We ran r2SCAN on rhombohedral Mo₇N₆ in R3̄m and found that its shear modulus is 189 GPa and its Young's modulus is 482 GPa.
When Y3AlC3 in Pnma is calculated with r2SCAN, the shear modulus is 55 GPa and the Young's modulus is 143 GPa.
We ran r2SCAN+U on Ca3Mn2W2O12 in P1 and found that its shear modulus is 79 GPa and its Young's modulus is 199 GPa.
We ran r2SCAN on Mg2AgB3 in R-3m and found that its shear modulus is 82 GPa and its Young's modulus is 200 GPa.
In the lab, Au (Fm-3m) shows a shear modulus of 27 GPa and a Young's modulus of 78.5 GPa (300 K). We ran r2SCAN on hcp Au and found that its shear modulus is 24 GPa and its Young's modulus is 69 GPa.
We ran r2SCAN on monoclinic RuAsTe in P2₁/c and found that its shear modulus is 93 GPa and its Young's modulus is 225 GPa.
When tetragonal Cu₂ZnSiTe₄ in I4̄ is calculated with r2SCAN, the shear modulus is 28 GPa and the Young's modulus is 73 GPa.
We ran r2SCAN+rVV10 on Ba11Cd6Sb12 in C2/m and found that its shear modulus is 23 GPa and its Young's modulus is 56 GPa.
When monoclinic Sc₅Se₄S₂ in C2/m is calculated with r2SCAN, the shear modulus is 51 GPa and the Young's modulus is 126 GPa.
We ran r2SCAN on Lu2UO6 in C2/c and found that its shear modulus is 71 GPa and its Young's modulus is 183 GPa.
When tetragonal BeCl₂ in I4̄2d is calculated with r2SCAN+rVV10, the shear modulus is 18 GPa and the Young's modulus is 42 GPa.
When rhombohedral Cd₃Ge₂Te₃Se₂ in R3m is calculated with r2SCAN+rVV10, the shear modulus is 18 GPa and the Young's modulus is 47 GPa.
We ran r2SCAN on rhombohedral Pb₃Sb₄O₉ in R3 and found that its shear modulus is 6 GPa and its Young's modulus is 16 GPa.
We ran r2SCAN on rhombohedral Ni₆Fe₃S₈ in R3̄m and found that its shear modulus is 40 GPa and its Young's modulus is 104 GPa.
We ran r2SCAN on In3SnO6 in Ia-3 and found that its shear modulus is 57 GPa and its Young's modulus is 153 GPa.
We ran r2SCAN+rVV10 on CdZnInSbTe2 in Cm and found that its shear modulus is 19 GPa and its Young's modulus is 50 GPa.